monoclinic Ag3SbS2Se2 (space group C2) by hybrid DFT (HSE06) (remark: doubtful) → calculated maximum gap around the Fermi energy 0.905 eV
rhombohedral SrSnF6 (space group R-3) by hybrid DFT (HSE06) → calculated maximum gap around the Fermi energy 8.108 eV, calculated E_LUMO − E_HOMO 8.108 eV
2H-tin disulfide by HSE06+D3(BJ) → calculated maximum gap around the Fermi energy 2.334 eV, calculated E_LUMO − E_HOMO 2.334 eV [expt.: band gap = 2.1 eV (n-type)]
wurtzite-stannite Cu2ZnGeS4 (space group Pmn21), V substituting for Zn, 1 in 4 by hybrid DFT (HSE06) → calculated maximum gap around the Fermi energy 1.424 eV, calculated E_LUMO − E_HOMO 1.424 eV, net spin magnetization integrated over the cell 3 μB, largest single-site spin moment (m_max) 2.498 μB [expt.: undoped Cu2ZnGeS4 (Pmn21): band gap = 2.02 eV (300 K, polarized absorption)]
orthorhombic Zn3STe2 (space group C222), neutral zinc self-interstitial, simulation box of 24 atoms by hybrid DFT (HSE06) → calculated maximum gap around the Fermi energy 0.851 eV, calculated E_LUMO − E_HOMO 0.851 eV
Sb4SeTe5, two-dimensional (2D) nanosheet by HSE06@PBE → calculated maximum gap around the Fermi energy 0.928 eV, calculated E_LUMO − E_HOMO 0.928 eV
monoclinic KLaSiS4 (space group P2_1), lead-on-potassium substitution, 1 out of 4 by r2SCANh → calculated maximum gap around the Fermi energy 2.151 eV, calculated E_LUMO − E_HOMO 1.156 eV, net spin magnetization integrated over the cell 1 μB, largest single-site spin moment (m_max) 0.255 μB
Cs2TlTiCl6 (space group Fm-3m) by CAM-B3LYP (remark: doubtful) → calculated maximum gap around the Fermi energy 3.251 eV, calculated E_LUMO − E_HOMO 0.707 eV
PbClBr (space group Pnma) by HISS → calculated maximum gap around the Fermi energy 4.742 eV, calculated E_LUMO − E_HOMO 4.742 eV
tetragonal Cs2ZrBr5I (space group I4mm) by hybrid DFT (HSE06) → calculated maximum gap around the Fermi energy 3.341 eV, calculated E_LUMO − E_HOMO 3.341 eV
tetragonal Cu2CdSiSe4 (space group I-42m), nitrogen-on-selenium substitution, 1 out of 16 by hybrid DFT (HSE06) → calculated maximum gap around the Fermi energy 1.461 eV, calculated E_LUMO − E_HOMO 0.000 eV
monoclinic GaAl3B2P6 (space group C2), arsenic-on-phosphorus substitution (next to 2 Al and 2 B), 1 out of 18 by DFT-PBEsol (remark: doubtful: the cell isn't fully relaxed) → calculated maximum gap around the Fermi energy 0.653 eV, calculated E_LUMO − E_HOMO 0.653 eV
double perovskite Ba2ScSbO6 by GW (G0W0 from r2SCAN) → calculated maximum gap around the Fermi energy 5.964 eV, calculated E_LUMO − E_HOMO 5.964 eV [expt.: band gap = 4.2 eV (powder, diffuse reflectance)]
LaScGeO5 (space group C2/c), S substituting for O (site 1 of 3), 3.33% S by HISS+SOC → calculated maximum gap around the Fermi energy 4.730 eV, calculated E_LUMO − E_HOMO 4.730 eV
CsRbAgSb (space group P21/m) by r2SCAN+D3(BJ) → calculated maximum gap around the Fermi energy 1.428 eV, calculated E_LUMO − E_HOMO 1.428 eV
orthorhombic InGa3As3Sb (space group Amm2) by hybrid DFT (HSE06) → calculated maximum gap around the Fermi energy 0.632 eV, calculated E_LUMO − E_HOMO 0.632 eV
tetragonal B4PAsSb2 (space group I-42m) by WC → calculated maximum gap around the Fermi energy 0.677 eV, calculated E_LUMO − E_HOMO 0.677 eV
monoclinic LaAlTa2O8 (space group Cm), neutral missing tantalum atom (site 1 of 2), simulation box of 24 atoms by hybrid DFT (HSE06) → calculated maximum gap around the Fermi energy 2.776 eV, calculated E_LUMO − E_HOMO 1.891 eV, net spin magnetization integrated over the cell 1 μB, largest single-site spin moment (m_max) 0.744 μB
cubic Ca6ZrSe8 (space group Fm-3m) by CAM-B3LYP → calculated maximum gap around the Fermi energy 5.271 eV, calculated E_LUMO − E_HOMO 5.271 eV
monoclinic Cd4HgS2Se3 (space group Cm), neutral missing selenium atom (next to 3 Cd and 1 Hg), simulation box of 30 atoms by hybrid DFT (HSE06) → calculated maximum gap around the Fermi energy 0.909 eV, calculated E_LUMO − E_HOMO 0.909 eV
orthorhombic TeO2 (tellurium dioxide) (space group P2_12_12_1), nickel-on-tellurium substitution, dopant: Ni, 12.5% by GW (G0W0 from HSE06) → calculated maximum gap around the Fermi energy 3.933 eV, calculated E_LUMO − E_HOMO 3.933 eV [expt.: undoped TeO2 (α, P41212): optical gap = 3.75 eV]
monoclinic InNbO4 (indium niobate) (space group P2/c), selenium-on-oxygen substitution (next to 1 Nb), 1 out of 16 by hybrid DFT (HSE06) → calculated maximum gap around the Fermi energy 3.582 eV, calculated E_LUMO − E_HOMO 3.582 eV
orthorhombic Sn2STe (space group Pmc2_1) by hybrid DFT (HSE06) → calculated maximum gap around the Fermi energy 0.554 eV, calculated E_LUMO − E_HOMO 0.554 eV
orthorhombic Ta2O5 (tantalum pentoxide) (space group Cmcm), neutral missing tantalum atom, simulation box of 42 atoms by DFT-PBEsol (remark: doubtful: the cell isn't fully relaxed) → calculated maximum gap around the Fermi energy 2.069 eV, calculated E_LUMO − E_HOMO 0.131 eV [expt.: Ta2O5 (phase not stated): band gap = 4.0 eV (n-type)]
orthorhombic Li2B2S5 (space group Cmcm), antimony-on-sulfur substitution (site 1 of 3), 1 out of 30 by hybrid DFT (HSE06) → calculated maximum gap around the Fermi energy 1.484 eV, calculated E_LUMO − E_HOMO 1.462 eV, net spin magnetization integrated over the cell 1 μB, largest single-site spin moment (m_max) 0.192 μB
tetragonal Hf3GeO8 (space group I-42m), scandium-on-hafnium substitution (8-fold site), 1 out of 12 by hybrid DFT (HSE06) → calculated maximum gap around the Fermi energy 6.054 eV, calculated E_LUMO − E_HOMO 0.000 eV
orthorhombic Ga5N2P2As (space group Imm2), sulfur-on-nitrogen substitution (site 2 of 2), 1 out of 10 by TM → calculated maximum gap around the Fermi energy 0.571 eV, calculated E_LUMO − E_HOMO 0.000 eV
trigonal Ga4Al2P5As (space group P3m1), tin-on-aluminum substitution (next to 3 As and 1 P), 1 out of 6 by MS0 → calculated maximum gap around the Fermi energy 1.651 eV, calculated E_LUMO − E_HOMO 0.000 eV
cubic strontium titanate (space group Pm-3m), gadolinium-on-titanium substitution, dopant: Gd, 25% by hybrid DFT (HSE06) → calculated maximum gap around the Fermi energy 3.611 eV, calculated E_LUMO − E_HOMO 0.000 eV, net spin magnetization integrated over the cell 6 μB, largest single-site spin moment (m_max) 6.755 μB [expt.: undoped SrTiO3 (cubic perovskite, Pm-3m): band gap = 3.2 eV]
Sr2Sb2O2S3 (space group C2/m), neutral O vacancy, 27-atom cell by AM05 → calculated maximum gap around the Fermi energy 0.819 eV, calculated E_LUMO − E_HOMO 0.819 eV [expt.: undoped Sr2Sb2O2S3 (P21/c): band gap = 2.44 eV (powder, diffuse reflectance)]
monoclinic CdHg2Zn3Te6 (space group Pm), neutral cadmium antisite on the tellurium site (site 1 of 6), simulation box of 24 atoms by hybrid DFT (HSE06) → calculated maximum gap around the Fermi energy 0.284 eV, calculated E_LUMO − E_HOMO 0.284 eV
monoclinic MgV2O6 (magnesium metavanadate) (space group C2/m), arsenic-on-oxygen substitution (2-fold site), 1 out of 36 by DFT-PBEsol (remark: doubtful: this method may have relaxed the cell to another structure than the given one) → calculated maximum gap around the Fermi energy 0.872 eV, calculated E_LUMO − E_HOMO 0.338 eV